HSE06 gives MgCd3Hg2Te6 (P3m1) a calculated lowest direct band-gap energy E_dir of 0.837 eV.

GW (G0W0@r²SCAN) gives KMgBi (P4/nmm) a calculated lowest direct band-gap energy E_dir of 1.308 eV. As measured, it has a band gap of 0.02 eV (single crystal, 5.2 K, scanning tunnelling spectroscopy).

r2SCAN gives zinc-blende MgSe (F-43m) (+2.4% biaxial strain in the (111) plane) a calculated lowest direct band-gap energy E_dir of 3.021 eV. Experiment gives unstrained MgSe (zinc blende, F-43m) a band gap of 4.05 eV (300 K).

GW (G0W0@PBE) gives 3C-aluminum nitride a calculated lowest direct band-gap energy E_dir of 5.657 eV. When AlN (F-43m) is measured, the smallest direct gap is 5.93 eV (film, spectroscopic ellipsometry).

HSE06 gives normal spinel magnesium aluminate a calculated lowest direct band-gap energy E_dir of 7.223 eV.

LAK gives Ba5SSe4 (Immm) a calculated lowest direct band-gap energy E_dir of 2.589 eV.

HSE06 gives CuScCl4 (I-4) (in the unit cell of CuInCl4) (remark: doubtful: it relaxed to a cell whose proportions differ from the given one's by over 8%) a calculated lowest direct band-gap energy E_dir of 4.059 eV.

HSE06 gives BaSrCa2Sb2O (I4mm) (ε_biax = -3.6% in the (001) plane) a calculated lowest direct band-gap energy E_dir of 1.084 eV, a strain energy of 26.78 meV/atom and an average in-plane stress (tensile positive) of -4.273 GPa.

HISS+SOC predicts that WMo2S2Se4 (Cm) (+2.4% [010] uniaxial strain, lateral dimensions fixed) has a calculated lowest direct band-gap energy E_dir of 1.629 eV.

GW (G0W0@HSE06) gives Sc5Ga3N8 (Pmmm) a calculated lowest direct band-gap energy E_dir of 1.917 eV.

HSE06 predicts that Li2TlAsBr6 (R-3) (in the unit cell of Li2TlSbBr6) has a calculated lowest direct band-gap energy E_dir of 3.317 eV.

HSE06 predicts that MgCdO2 (R-3m) (-1% biaxial strain in the (0001) plane) has a calculated lowest direct band-gap energy E_dir of 3.432 eV, a strain energy of 2.298 meV/atom and an average in-plane stress (tensile positive) of -3.043 GPa.